Calculated properties

Task: estimate the DFT (PBE) result for IrAgCuAl9 (P4mm) (+0.75% biaxial strain in the (001) plane).
Answer: D(E) averaged from about 0.4 eV below to about 0.4 eV above E$_F$ 0.346 states/eV per atom and ⟨σ$_∥$⟩ (tension positive) 1.216 GPa

Q: What does DFT-LDA give for MgCuO2 (magnesium copper oxide) (P4mm) (under 16 GPa pressure)?
A: The D(E) averaged from about 0.4 eV below to about 0.4 eV above E$_F$ is 0.263 states/eV per atom.

Q: What does PET-MAD-S 1.6 (machine-learned potential) give for ordered W$_{0.8}$Mo$_{0.2}$N (Cm)?
A: The E$_{form}$ is -0.24 eV per atom.

Q: What does DFT (PBE) give for terbium bismuth oxide (Tb$_2$BiO$_2$) (I4/mmm)?
A: The D(E) averaged from about 0.2 eV below to about 0.2 eV above E$_F$ is 1.738 states/eV per atom, the spin polarization near E$_F$ is -92.77 % and the largest on-site spin moment is 5.756 μ_B.

Task: estimate the optB88-vdW result for ordered In$_{0.25}$Ga$_{0.75}$Te (P3m1) (remark: doubtful: it includes the strain energy of another functional's geometry).
Answer: E$_{form}$ -0.32 eV per atom

Task: estimate the DFT (PBEsol) result for SnCd$_5$S$_2$Se$_4$ (P3m1).
Answer: atomic volume 28.2 Å^3/atom

Q: What does DFT (PBEsol) give for sodium germanide (NaGe$_2$) (P$\bar{3}$m1)?
A: The lowest optical-branch frequency at the BZ center (negative for an imaginary mode) is 109.7 cm⁻¹.

Task: estimate the DFT (PBE) result for zirconium molybdenum sulfide (ZrMoS$_5$) (Pm) (remark: doubtful: the cell's symmetry or starting geometry may have kept it from a lower structure).
Answer: a-axis lattice constant 4.798 Å, lattice parameter b 4.557 Å, c 7.826 Å, density 3.383 g/cm^3, average nearest-neighbor distance 2.376 Å and interaxial angle β in the conventional cell 94.48 deg

Q: What does DFT (PBE) give for SC16 GaAs?
A: The ΔE relative to the NiAs-type structure is -207.8 meV atom⁻¹.

Q: What does GW (G0W0@PBE) give for Si$_3$GeSn$_2$ (I$\bar{4}$m2) (P = 1 GPa)?
A: The calculated energy band gap is 0.78 eV.

Task: estimate the DFT-LDA result for ordered SnW$_{0.5}$Mo$_{0.5}$S$_4$ (Pmm2) (under uniaxial strain of -1.5% in the [100] direction).
Answer: D(E) averaged from about 0.4 eV below to about 0.4 eV above E$_F$ 0.359 states/eV per atom

Q: What does DFT (PBEsol) give for intermetallic KMgNdHg (F$\bar{4}$3m)?
A: The D(E) averaged from about 0.2 eV below to about 0.2 eV above E$_F$ is 2.432 states/eV per atom, the mean Fermi speed is 1.386 10⁵ m/s, the spin polarization near E$_F$ is 60.57 % and the largest on-site spin moment is 3.344 μ_B.

Task: estimate the DFT (PBE) result for ordered In$_{2.5}$Al$_{0.5}$N$_2$P (Cm) (remark: doubtful).
Answer: Voigt–Reuss–Hill shear modulus 43.92 GPa, VRH Young's modulus 114.0 GPa, VRH Poisson's ratio 0.298, Vickers hardness H$_V$ from an empirical formula 6.632 GPa, polycrystalline P-wave velocity 5.273 km s⁻¹ and transverse sound velocity v$_t$ of the polycrystalline aggregate 2.829 km s⁻¹

Q: What does EAM (force field) give for hcp Ag (P63/mmc) (+1.5% biaxial strain in the (0001) plane)?
A: The atomic volume is 17.4 Å^3/atom.
As measured, unstrained Ag (P63/mmc) has a volume of 17.81 Å³/atom (diffraction).

Q: What does DFT-LDA give for Cd2SeSO8 (Amm2)?
A: The orientationally averaged effective hole mass (harmonic average) is 1.518 m0.

Task: estimate the DFT-LDA result for Ag$_3$BO$_3$ (R32) (+2.4% axial strain along [0001] at fixed cross-section).
Answer: calculated energy band gap 0.00 eV

Q: What does PET-OMAD-S (machine-learned potential) give for gold copper antimonide (AuCuSb) (Pmm2) (under biaxial strain of -0.5% in the (001) plane)?
A: The energy relative to the unstrained structure is 0.142 meV atom⁻¹ and the ⟨σ$_∥$⟩ (tension positive) is -0.268 GPa.

Task: estimate the HSE06@PBE result for a sheet of Sb2S3 (on the lattice of Sb2Se3).
Answer: calculated energy band gap 1.48 eV

Q: What does DFT (PBEsol) give for cubic SrSnO3 (Pm-3m)?
A: The bulk modulus K is 151 GPa.

Task: estimate the rev-vdW-DF2 result for ordered SnS$_{0.5}$Se$_{0.25}$Te$_{0.25}$ (Pm).
Answer: density 5.607 g/cm^3, average nearest-neighbor distance 2.728 Å, a-axis lattice constant 4.566 Å, lattice parameter b 4.168 Å, c 23.21 Å and interaxial angle β in the conventional cell 90.50 deg

Task: estimate the DFT (PBEsol) result for intermetallic Ti$_2$MnIr (P4/mmm) (cell parameters taken from Ti$_2$MnCo).
Answer: calculated energy band gap 0.00 eV

Q: What does DFT (PBEsol) give for ordered AlP$_{0.5}$Sb$_{0.5}$ (P4/mmm) (P = 1.5 GPa)?
A: The calculated energy band gap is 0.00 eV.

Q: What does PW91 give for Pr2CuO4 (I4/mmm)?
A: The calculated energy band gap is 0.00 eV.

Task: estimate the r²SCAN+rVV10 result for Re$_2$O$_4$Cl$_5$ (P1) (remark: doubtful).
Answer: electron effective mass m* 4.38 m0